DFT results

| crystal | space group | system | functional | remark | result | lab value |
|---|---|---|---|---|---|---|
| CdHgZn2Se4 | Pm, #6 | - | HSE06 | doubtful: it includes the strain energy of another functional's geometry | CdZnSe2–HgZnSe2 mixing energy (R3m endmembers as reference) 0.043 meV/atom | - |
| tetragonal WSi2 | I4/mmm | - | PBEsol | - | atomic volume 13.4 Å3/atom | volume 13.48 Å³/atom (diffraction) |
| HfZr2Si3N8 | Pm, #6 | - | PBEsol | - | total (electronic + ionic) dielectric constant 12.0 | - |
| fcc Ni | - | Zn on a lattice site, sublattice concentration 1/27 | r²SCAN | - | electronic density of states near the Fermi level (within about 0.4 eV) 1.155 states/eV per atom; spin polarization around the Fermi energy -71.28 %; M_tot per cell 17.27 Bohr magnetons; maximum spin magnetic moment on a single atom 0.773 Bohr magnetons | - |
| CdP2 | I4122, #98 | S replacing P, sublattice concentration 1/16 | PBEsol+D3(BJ) | - | calculated largest energy gap near the Fermi level 0.516 eV; calculated HOMO-LUMO gap 0.000 eV | undoped CdP2 (P43212): band gap 2.02 eV (single crystal, 293 K) |
| Tl3SiF7 | P4/mbm, #127 | - | RPBE | - | calculated energy band gap 3.69 eV | - |
| BiSb5Ni6 | R32, #155 | - | PBEsol | - | mass density 9.419 g cm⁻³; average nearest-neighbor distance 2.556 angstrom; lattice constant a 6.833 angstrom; unit-cell parameter c 15.30 angstrom; average distance between Bi and its 6 nearest neighbours 2.670 angstrom; average distance between Sb and its 6 nearest neighbours 2.599 angstrom | - |
| Sn2SiGe5 | Ima2, #46 | - | PBEsol | - | calculated energy band gap 0.00 eV | - |
| Rb2S3 | Cmc21, #36 | - | PBEsol | - | atomic volume 28.8 Å3/atom | volume 30.28 Å³/atom (diffraction) |
| SnSi3O8 | Cmmm, #65 | neutral interstitial H atom, pure-element reservoirs, 24-atom supercell | r²SCAN | - | E_form 3.68 eV | - |
| TiPt2S2Se4 | P3m1, #156 | neutral antisite Se on the Pt sublattice (next to 3 S and 3 Se), supercell of 36 atoms | GFN1-xTB (tight binding) | - | electronic density of states near the Fermi level (within about 0.4 eV) 0.801 states/eV per atom | - |
| beta-Si3N4 | P63/m, #176 | - | PBEsol | - | lattice constant a 7.629 angstrom; unit-cell parameter c 2.912 angstrom | a = 7.607, c = 2.909 Å (β, hexagonal) |
| zinc-blende BeSe | - | neutral interstitial H atom, 54-atom supercell, Se-rich conditions | PBEsol | - | E_form 2.51 eV | - |
| PdFe | R-3m | (11-20) surface, 9.5 Å film | PBEsol | - | electronic density of states near the Fermi level (within about 0.2 eV) 0.900 states/eV per atom; spin polarization around the Fermi energy -66.03 %; maximum spin magnetic moment on a single atom 3.193 Bohr magnetons | - |
| Si | Ia-3, #206 | - | GFN1-xTB (tight binding) | - | atomic volume 20.2 Å3/atom | volume 18.26 Å³/atom (diffraction) |
| TiNbRu4Al2 | R-3m, #166 | (10-10) surface plane, 6.2 Å thick film | r²SCAN | - | workfunction 4.20 eV | - |
| Si3CGe2 | Imm2, #44 | - | PBE | doubtful: it includes the strain energy of another functional's geometry | formation energy from the elements 0.17 eV per atom | - |
| Bi3SbTe6 | Cm, #8 | isolated sheet, 1-layer slab | r2SCAN+D4 | - | average electron effective mass 0.11 m_e | - |
| Tl2O | R-3m, #166 | - | PBE+D3 | doubtful: it includes the strain energy of another functional's geometry | formation energy from the elements -0.60 eV per atom | formation enthalpy -42.8 kcal/mol |
| GeSi7 | Pm, #6 | neutral Ge-site vacancy, supercell of 32 atoms | r²SCAN | - | maximum spin magnetic moment on a single atom 0.222 Bohr magnetons | - |
| WMo | Imma, #74 | (001) surface plane, 13.3 Å thick film | PBE | - | electronic density of states near the Fermi level (within about 0.2 eV) 0.680 states/eV per atom | - |
| Ga2AsSb | P3m1, #156 | - | PBE | - | lattice constant a 4.220 angstrom; unit-cell parameter c 6.961 angstrom; mass density 5.199 g cm⁻³; average nearest-neighbor distance 2.546 angstrom; average distance between As and its 4 nearest neighbours 2.543 angstrom | - |
| Zn2PI | P3m1, #156 | (11-20) surface plane, 6.1 Å thick film | HSE06@PBE | - | valence band maximum below the vacuum level 6.12 eV | - |
| Cs2AgInCl6 double perovskite | - | - | HSE06@PBE | - | calculated largest energy gap near the Fermi level 2.375 eV; calculated HOMO-LUMO gap 2.375 eV | - |